Task: estimate the LAK result for a two-dimensional structure of BiSbSe₃.
Answer: E_vac − E_VBM 5.77 eV

Task: estimate the LDA result for the rhombohedral HfSiC₂(112̄0) surface (space group R3m) (film thickness 9.9 Å).
Answer: E_vac − E_VBM 4.02 eV

Task: estimate the LDA result for the (010) surface of Ga3AlN2P2 (space group Cm) (7.0 Å film).
Answer: E_vac − E_VBM 5.59 eV

Task: estimate the TPSS result for the orthorhombic Ge₂Si(100) surface (space group Pmn2₁) (H-terminated 6.0 Å slab).
Answer: E_vac − E_VBM 4.76 eV

Task: estimate the LDA result for the zinc-blende CdS(110) surface (space group F4̄3m) (film thickness 6.2 Å).
Answer: E_vac − E_VBM 6.07 eV
Experimentally, CdS (phase not stated) has an ionisation energy of 6.7 eV (single crystal, (110) face, 1x1 surface).

Q: What does PBEsol give for the tetragonal SnSiO₄(100) surface (space group P4̄2₁m) (film thickness 8.9 Å)?
A: The E_vac − E_VBM is 7.64 eV.

Q: What does LAK give for the (110) surface of zinc-blende CdTe (space group F-43m) (7.0 Å film)?
A: The E_vac − E_VBM is 5.49 eV.
Experimentally, the (110) surface of CdTe (F-43m) has an ionisation energy of 5.8 eV ((110) face).

Task: estimate the LDA result for the zinc-blende AlN(110) surface (film thickness 6.2 Å).
Answer: E_vac − E_VBM 6.02 eV
In experiments on AlN (P63mc), the ionisation energy is 9.5 eV (air-exposed epitaxial film, unchanged after sputter and anneal, synchrotron ARUPS).

Task: estimate the HSE06@PBE result for the orthorhombic Ga₂AlSb₃(100) surface (space group Imm2) (film thickness 4.4 Å).
Answer: E_vac − E_VBM 5.25 eV

Task: estimate the HSE06@PBE result for the (001) surface of Ge2Si3 (space group C2/m) (16.0 Å film, hydrogen-capped).
Answer: E_vac − E_VBM 4.98 eV

Task: estimate the HSE06@PBE result for the trigonal MgZnO₂(112̄0) surface (space group P3m1) (film thickness 4.9 Å).
Answer: E_vac − E_VBM 7.14 eV

Task: estimate the SCAN result for the tetragonal BaBiO₂Br(100) surface (space group I4mm) (film thickness 4.1 Å).
Answer: E_vac − E_VBM 5.75 eV